Computed values

beta-silicon carbide, (110) facet, 9.2 Å film with H-terminated surfaces
functional: PBE+D3(BJ)
theoretical smallest direct gap: 2.016 eV
observed: bulk SiC (cubic, F-43m): smallest direct gap 6.0 eV (300 K)

orthorhombic WMoS4 (Pmmn, orthorhombic), 2D sheet, 1L
functional: HSEsol
theoretical smallest direct gap: 2.390 eV
observed: bulk Mo0.5W0.5S2 (alloy, P63/mmc): smallest direct gap 1.86 eV (300 K, A exciton transition energy, exciton binding not added)

rhombohedral Pb2SnCd2S5 (R3m, rhombohedral)
functional: HSE03
theoretical smallest direct gap: 0.974 eV

monoclinic HfZrS4 (C2/m, monoclinic), 2D sheet, number of layers: 2
functional: LDA
theoretical smallest direct gap: 1.016 eV

rhombohedral BiSbSe2Te (R3m, rhombohedral), 2D sheet, 1L
functional: RPBE+D3
theoretical smallest direct gap: 1.239 eV
observed: bulk BiSbSe2Te (tetradymite solid solution, R-3m): band gap 0.3 eV (77 K, scanning tunneling spectroscopy)

1T-hafnium diselenide (P-3m1, trigonal)
functional: LDA
theoretical smallest direct gap: 1.277 eV
observed: smallest direct gap 2.02 eV (1T, reflectivity)

orthorhombic tantalum pentoxide (Pmmn, orthorhombic), (010) facet, t_film = 6.5 Å
functional: r²SCAN
theoretical smallest direct gap: 3.480 eV
observed: bulk Ta2O5 (Amm2): band gap 4.0 eV (powder, diffuse reflectance)

tetragonal LaSbTe (P4/nmm, tetragonal), (100) facet, t_film = 8.8 Å
functional: PBEsol
theoretical smallest direct gap: 0.213 eV

InGaP2 (P3m1), (11-20) surface, 4.0 Å film
functional: HSE06@PBE
theoretical smallest direct gap: 2.640 eV
observed: bulk InGaP2 (alloy, F-43m): band gap 1.9 eV (295 K)

orthorhombic ZrTi3O8 (Cmmm, orthorhombic), (010) facet, t_film = 10.0 Å
functional: PBE0
theoretical smallest direct gap: 3.762 eV

delafossite copper indium oxide
functional: HSE06+D3(BJ)
theoretical smallest direct gap: 2.408 eV

monoclinic CuGaSSe (Cc, monoclinic), (010) facet, t_film = 11.5 Å
functional: HSE06
theoretical smallest direct gap: 2.288 eV
observed: bulk CuGaSSe (I-42d): band gap 2.08 eV (experimental value quoted from Samanta)

rhombohedral WSSe (R3m, rhombohedral), 2D sheet, number of layers: 2
functional: HSEsol
theoretical smallest direct gap: 1.542 eV
observed: WSSe (alloy, P63/mmc): optical gap 1.77 eV (1 layer, micro-photoluminescence peak)

cubic PtSnSe (P2_13, cubic), (001) facet, t_film = 12.7 Å
functional: HSE06
theoretical smallest direct gap: 0.954 eV

orthorhombic GeSnO4 (Cmmm, orthorhombic), (010) facet, t_film = 13.3 Å
functional: rev-vdW-DF2
theoretical smallest direct gap: 1.118 eV

orthorhombic GeSc2SeTe3 (Imm2, orthorhombic), (100) facet, t_film = 5.7 Å
functional: PW91
theoretical smallest direct gap: 1.279 eV

HfZrO4 (Pmmn), (010) surface, 7.1 Å film
functional: PBE0@PBE
theoretical smallest direct gap: 6.207 eV

Al3P2As (P3m1), (11-20) surface, 3.9 Å film
functional: LDA
theoretical smallest direct gap: 2.221 eV

trigonal InAl2P3 (P3m1, trigonal), (11-20) facet, t_film = 8.0 Å
functional: PBE
theoretical smallest direct gap: 1.608 eV

sanmartinite (zinc tungstate), (001) facet, t_film = 7.5 Å
functional: HSE06@PBE
theoretical smallest direct gap: 4.755 eV

ferroelectric lithium tantalate (R3c, rhombohedral), (11-20) facet, t_film = 7.8 Å
functional: PBE0@PBE
theoretical smallest direct gap: 5.575 eV
observed: bulk LiTaO3 (R3c): smallest direct gap 4.9 eV (298 K)

Na2HgO2 (I4/mmm), (110) surface, 9.8 Å film
functional: PBE+D3(BJ)
theoretical smallest direct gap: 1.951 eV

vacancy-ordered double perovskite cesium hexachlorostannate, (110) facet, t_film = 7.3 Å
functional: PBEsol+D3(BJ)
theoretical smallest direct gap: 2.886 eV
observed: bulk Cs2SnCl6 (Fm-3m): optical gap 4.66 eV (diffuse reflectance)

Cd3SSe2 (Imm2)
functional: WC
theoretical smallest direct gap: 0.562 eV